rock-salt barium selenide (under 2 GPa) was studied in DFT (PBEsol), where its average κ$_{L}$ at 300 K equals 10.82 W m⁻¹ K⁻¹ and its lattice thermal conductivity (κ$_{xx}$ + κ$_{yy}$ + κ$_{zz}$)/3 at 300 K with one isotope per element equals 11.10 W m⁻¹ K⁻¹.
zinc-blende cadmium sulfide [#216] (under 1 GPa) was studied in PET-MAD-S 1.6 (machine-learned potential), where its average κ$_{L}$ at 300 K equals 13.07 W m⁻¹ K⁻¹ and its lattice thermal conductivity (κ$_{xx}$ + κ$_{yy}$ + κ$_{zz}$)/3 at 300 K with one isotope per element equals 13.73 W m⁻¹ K⁻¹. As measured, CdS (P63mc) at ambient pressure has a thermal conductivity of 16 W/(m K) (300 K).
SrMg$_{2}$N$_{2}$ [#164] (ε_[11$\bar{2}$0] = +0.8%, uniaxial) was studied in PET-MAD-S 1.6 (machine-learned potential), where its average κ$_{L}$ at 300 K equals 9.767 W m⁻¹ K⁻¹, its lattice contribution to the thermal conductivity normal to the c axis at 300 K equals 10.69 W m⁻¹ K⁻¹, its phonon thermal conductivity along the c-axis at 300 K equals 7.931 W m⁻¹ K⁻¹ and its lattice thermal conductivity (κ$_{xx}$ + κ$_{yy}$ + κ$_{zz}$)/3 at 300 K with one isotope per element equals 9.907 W m⁻¹ K⁻¹.
β-SrCN2 [R-3m] (-1.6% biaxial strain in the (0001) plane) was studied in DFT (PBEsol) (remark: doubtful), where its average κ$_{L}$ at 300 K equals 11.23 W m⁻¹ K⁻¹, its lattice contribution to the thermal conductivity normal to the c axis at 300 K equals 10.47 W m⁻¹ K⁻¹, its phonon thermal conductivity along the c-axis at 300 K equals 12.75 W m⁻¹ K⁻¹ and its lattice thermal conductivity (κ$_{xx}$ + κ$_{yy}$ + κ$_{zz}$)/3 at 300 K with one isotope per element equals 11.28 W m⁻¹ K⁻¹.
wurtzite CdSe [P63mc] (at 2 GPa) was studied in PET-OMAD-S (machine-learned potential), where its average κ$_{L}$ at 300 K equals 5.300 W m⁻¹ K⁻¹, its lattice contribution to the thermal conductivity normal to the c axis at 300 K equals 4.968 W m⁻¹ K⁻¹, its phonon thermal conductivity along the c-axis at 300 K equals 5.963 W m⁻¹ K⁻¹ and its lattice thermal conductivity (κ$_{xx}$ + κ$_{yy}$ + κ$_{zz}$)/3 at 300 K with one isotope per element equals 5.421 W m⁻¹ K⁻¹. Experimentally, CdSe (hexagonal, P63mc) has a thermal conductivity of 6.9 W/(m K) (single crystal, along c, undoped). Experimentally, CdSe (hexagonal, point group 6mm, P63mc) at ambient pressure has a thermal conductivity of 6.2 W/(m K) (single crystal, in the basal plane, 293 K). Experimentally, CdSe (wurtzite, P63mc) at ambient pressure has a thermal conductivity of 0.09 W/(cm K) (300 K).
Within PET-MAD-S 1.6 (machine-learned potential), Ruddlesden-Popper barium orthostannate is found to have an average κ$_{L}$ at 300 K of 6.322 W m⁻¹ K⁻¹, a lattice contribution to the thermal conductivity normal to the c axis at 300 K of 6.996 W m⁻¹ K⁻¹, a phonon thermal conductivity along the c-axis at 300 K of 4.974 W m⁻¹ K⁻¹ and a lattice thermal conductivity (κ$_{xx}$ + κ$_{yy}$ + κ$_{zz}$)/3 at 300 K with one isotope per element of 6.366 W m⁻¹ K⁻¹.
Within PET-OMat-S (machine-learned potential), 2H-silicon carbide [#186] (+0.8% (0001) biaxial strain) is found to have an average κ$_{L}$ at 300 K of 348.3 W m⁻¹ K⁻¹, a lattice contribution to the thermal conductivity normal to the c axis at 300 K of 364.3 W m⁻¹ K⁻¹, a phonon thermal conductivity along the c-axis at 300 K of 316.3 W m⁻¹ K⁻¹ and a lattice thermal conductivity (κ$_{xx}$ + κ$_{yy}$ + κ$_{zz}$)/3 at 300 K with one isotope per element of 387.9 W m⁻¹ K⁻¹. Measurements on unstrained SiC (4H, P63mc) find a thermal conductivity of 345 W/(m K) (single crystal, along c, 300 K, semi-insulating). Measurements on unstrained SiC (6H, P63mc) find a thermal conductivity of 5 W/(cm K), or 500 W/(m K) (300 K). Measurements on unstrained SiC (α, P63mc) find a thermal conductivity of 490 W/(m K) (in the basal plane).
Within PET-MAD-S 1.6 (machine-learned potential), alpha-quartz SiO2 [P3121] (+2.4% uniaxial strain along [0001]) is found to have an average κ$_{L}$ at 300 K of 5.908 W m⁻¹ K⁻¹, a lattice contribution to the thermal conductivity normal to the c axis at 300 K of 4.547 W m⁻¹ K⁻¹, a phonon thermal conductivity along the c-axis at 300 K of 8.631 W m⁻¹ K⁻¹ and a lattice thermal conductivity (κ$_{xx}$ + κ$_{yy}$ + κ$_{zz}$)/3 at 300 K with one isotope per element of 5.922 W m⁻¹ K⁻¹. In the lab, unstrained SiO2 (alpha-quartz, P3121) shows a thermal conductivity of 7.69 W/(m K) (polycrystal, 298 K). In the lab, unstrained SiO2 (quartz, P3121) shows a thermal conductivity of 12 W/(m K) (along c, normal conditions). In the lab, unstrained SiO2 (α-quartz, P3121) shows a thermal conductivity of 6.8 W/(m K) (single crystal, in the basal plane, 273 K).
CaBe$_{2}$As$_{2}$ [#164] was studied in PET-MAD-S 1.6 (machine-learned potential), where its average κ$_{L}$ at 300 K equals 24.10 W m⁻¹ K⁻¹, its lattice contribution to the thermal conductivity normal to the c axis at 300 K equals 28.15 W m⁻¹ K⁻¹, its phonon thermal conductivity along the c-axis at 300 K equals 16.02 W m⁻¹ K⁻¹ and its lattice thermal conductivity (κ$_{xx}$ + κ$_{yy}$ + κ$_{zz}$)/3 at 300 K with one isotope per element equals 24.45 W m⁻¹ K⁻¹.
Within PET-OMat-S (machine-learned potential), rock-salt strontium selenide [#225] is found to have an average κ$_{L}$ at 300 K of 12.18 W m⁻¹ K⁻¹ and a lattice thermal conductivity (κ$_{xx}$ + κ$_{yy}$ + κ$_{zz}$)/3 at 300 K with one isotope per element of 12.89 W m⁻¹ K⁻¹.
zinc-blende InP [F-43m] (at 6 GPa) was studied in PET-MAD-S 1.6 (machine-learned potential), where its average κ$_{L}$ at 300 K equals 51.97 W m⁻¹ K⁻¹ and its lattice thermal conductivity (κ$_{xx}$ + κ$_{yy}$ + κ$_{zz}$)/3 at 300 K with one isotope per element equals 52.46 W m⁻¹ K⁻¹. Measurements on InP (zincblende, F-43m) at ambient pressure find a thermal conductivity of 70 W/(m K) (298 K).
Within PET-OMat-S (machine-learned potential), ZnO [F-43m] (+0.75% biaxial strain in the (001) plane) is found to have an average κ$_{L}$ at 300 K of 52.31 W m⁻¹ K⁻¹, a lattice contribution to the thermal conductivity normal to the c axis at 300 K of 51.24 W m⁻¹ K⁻¹, a phonon thermal conductivity along the c-axis at 300 K of 54.46 W m⁻¹ K⁻¹ and a lattice thermal conductivity (κ$_{xx}$ + κ$_{yy}$ + κ$_{zz}$)/3 at 300 K with one isotope per element of 57.33 W m⁻¹ K⁻¹. In experiments on unstrained ZnO (P63mc), the thermal conductivity is 54 W/(m K) (single crystal, along c, 300 K). In experiments on unstrained ZnO (wurtzite, P63mc), the thermal conductivity is 0.54 W/(cm K) (approximate value) and the thermal conductivity is 60 W/(m K) (in the basal plane).